First-principles data

Formula	Symmetry	System	experimental value	Functional	Remark	Result
Zn₃SnTe₄	P4̄3m	-	-	PBEsol	-	electronic DOS in a window of about ±0.2 eV centered on the Fermi energy 0.186 states/eV per atom; single-crystal elastic constant C11 49.39 GPa; single-crystal elastic constant C12 36.26 GPa; single-crystal elastic constant C44 -10.26 GPa
Zr2SnSe6	P-3m1	-	-	r²SCAN+rVV10+SOC	-	theoretical Eg^dir 1.262 eV
ilmenite LN	-	-	volume = 11.26 Å³/atom (diffraction)	r2SCAN	-	mean atomic volume 11.1 Å^3/atom
InZnFe₄Ti₆	I4/mmm	-	-	WC	doubtful: it includes the strain energy of another functional's geometry	energy of mixing ΔE_mix (reference states: Ti₃Fe₂Zn and Ti₃Fe₂In, both in space group P4/mmm) 14.91 meV atom⁻¹
Sc2O	Fddd	-	-	r²SCAN+D3(BJ)-ATM	-	mean atomic volume 15.3 Å^3/atom
Y₃MgO	Pm3̄m	-	-	PBEsol	-	electronic DOS in a window of about ±0.4 eV centered on the Fermi energy 0.727 states/eV per atom
Sn₃PbTe₄	Cmmm	-	-	LDA	doubtful: it includes the strain energy of another functional's geometry	formation energy per atom -0.28 eV atom⁻¹
Nb₂Se₅	C2/c	-	-	SCAN	-	theoretical energy band gap 0.00 eV
Sn4SSeTe2	R-3m	at 3 GPa	-	PET-OMat-S (machine-learned potential)	without LO-TO splitting	maximum zone-center phonon frequency (no LO-TO splitting) 195 1/cm
MgLaAuP2	P3m1	-	-	PET-OMAD-S (machine-learned potential)	-	mean atomic volume 21.0 Å^3/atom
double perovskite La₂MgGeO₆	-	at p = 20 GPa	-	PBE0	-	lowest optical-branch frequency at the BZ center (negative for an imaginary mode) 45.90 1/cm
In₄PAs₂Sb	P4̄2m	-	-	PET-OMAD-S (machine-learned potential)	-	single-crystal elastic constant C44 32.68 GPa; isotropic Poisson ratio (VRH) 0.299; theoretical Vickers hardness (Hv, empirical model) 3.672 GPa; isotropic aggregate VP 3.941 km/s; transverse wave speed cT in a polycrystalline solid 2.112 km/s; Debye temperature derived from elastic moduli 228.6 K